DFT results

With LDA, we obtain for the (101̄0) surface of wurtzite SiC (5.3 Å slab, dangling bonds saturated with H) an EA of 1.9 eV.
Calculations on the (112̄0) surface of trigonal Pb₂SnS₂Te (space group P3m1) (film 6.5 angstroms in thickness) with HSE03 yield an EA of 3.8 eV.
Calculations on the (112̄0) surface of wurtzite CdS (film 4.2 angstroms in thickness) with PBE0@PBE yield an EA of 3.2 eV. Experiment gives CdS (P63mc) an electron affinity of 4.8 eV (single crystal, photoemission).
With HSE06@PBE, we obtain for the (112̄0) surface of rhombohedral AlGaO₃ (space group R3c) (film 9.7 angstroms in thickness) an EA of 4.2 eV.
Calculations on the (100) surface of tetragonal WO₃ (space group P4/ncc) (film 10.5 angstroms in thickness) with PBEsol yield an EA of 7.1 eV. When WO3 (P21/c) is measured, the electron affinity is 6.4 eV.
Calculations on the (112̄0) surface of rhombohedral ordered In₀.₈Al₀.₂P₀.₆As₀.₄ (space group R3m) (film 8.3 angstroms in thickness) with PBE yield an EA of 3.9 eV.
Calculations on the (112̄0) surface of rhombohedral ordered Mg₀.₅Zn₀.₅O (space group R3̄m) (film 6.1 angstroms in thickness) with PBEsol yield an EA of 3.9 eV.
Calculations on an atomically thin sheet of rhombohedral PbSnI₆ (space group R3) (1 layer thick) with r²SCAN+D3(BJ) yield an EA of 5.3 eV.
With r2SCAN, we obtain for the (110) surface of zinc-blende Si₀.₅Ge₀.₅ (11.8 Å slab, dangling bonds saturated with H) an EA of 3.4 eV.
With WC, we obtain for the (100) surface of tetragonal Cd₂HgTe₃ (space group I4̄m2) (film 7.1 angstroms in thickness) an EA of 4.1 eV.
Calculations on the (110) surface of antifluorite Mg2Sn (space group Fm-3m) (9.5 Å film) with PBEsol yield an EA of 3.5 eV.
With rSCAN, we obtain for the (110) surface of antifluorite Na₂Se (film 19.4 angstroms in thickness) an EA of 2.5 eV.
With PBE+D3(BJ), we obtain for a sheet of Sb2S2BrI (space group Pmn21) (1 layer) an EA of 3.8 eV.
Calculations on the (110) surface of LiGaS2 (space group I-42d) (10.0 Å film) with HSE06@PBE yield an EA of 3.3 eV.
With r2SCAN, we obtain for an atomically thin sheet of ordered Mg₀.₅Zn₀.₅Cl₂ an EA of 3.0 eV.
Calculations on an atomically thin sheet of monoclinic HfSn₂SSe₅ (space group Cm) (1 layer thick) with rev-vdW-DF2 yield an EA of 5.8 eV.
With PBE, we obtain for the (112̄0) surface of rhombohedral HfSiC₂ (space group R3m) (film 8.3 angstroms in thickness) an EA of 3.0 eV.
Calculations on the (001) surface of anatase-type ZrO2 (space group I41/amd) (13.5 Å film) with HSE06@PBE yield an EA of 2.1 eV. Measurements on ZrO2 (phase not stated) find an electron affinity of 2.5 eV.
With PBE, we obtain for the (101̄0) surface of hexagonal CsCdBr₃ (film 20.5 angstroms in thickness) an EA of 2.9 eV.
Calculations on the (010) surface of monoclinic KO₃Cl (film 5.6 angstroms in thickness) with PBEsol yield an EA of 1.4 eV.
With rev-vdW-DF2, we obtain for the (010) surface of orthorhombic ordered In₀.₆Ga₀.₂Al₀.₂P (space group Imm2) (film 8.1 angstroms in thickness) an EA of 4.3 eV.
With r2SCAN, we obtain for the (001) surface of cubic CsI (space group Fm3̄m) (film 15.6 angstroms in thickness) an EA of 1.2 eV. When CsI (Pm-3m) is measured, the electron affinity is 0.1 eV.
With LDA, we obtain for the (100) surface of Ga2Al3As5 (space group Imm2) (8.1 Å film) (remark: doubtful: the k-points may have missed a band edge, or a crossing of bands) an EA of 4.3 eV.
With PBE+D3(BJ), we obtain for an atomically thin sheet of monoclinic ordered MoSe₁.₄Te₀.₆ (space group Cm) (2L) (remark: doubtful) an EA of 4.5 eV.
Calculations on the (100) surface of Mg3SSe2 (space group I-4m2) (6.2 Å film) with HSE06@PBE yield an EA of 3.0 eV.
Calculations on the (112̄0) surface of trigonal ordered Hg₀.₅Zn₀.₅S (space group P3m1) (film 4.0 angstroms in thickness) with PBE yield an EA of 3.9 eV.
Calculations on the (110) surface of Ba2PtH6 (space group Cmce) (5.4 Å film) with PBEsol yield an EA of 1.7 eV.
With PBE+D3(BJ), we obtain for an atomically thin sheet of rhombohedral ordered GaTe₀.₅Se₀.₅ (space group R3m) (1 layer thick) (remark: doubtful) an EA of 3.8 eV.
With PBEsol, we obtain for a sheet of In6TeS5 (remark: doubtful) an EA of 4.5 eV.
Calculations on the (101̄0) surface of trigonal Pb₃S₂Se (space group P3̄m1) (film 7.3 angstroms in thickness) with PBEsol yield an EA of 4.2 eV.
Calculations on the (001) surface of MgO (film 12.6 angstroms in thickness) with PBEsol yield an EA of 1.6 eV. As measured, MgO (Fm-3m) has an electron affinity of 1 eV.
Calculations on an atomically thin sheet of tetragonal CuInTe₂ (space group P4̄m2) (5L) with r²SCAN+D3(BJ) yield an EA of 4.1 eV.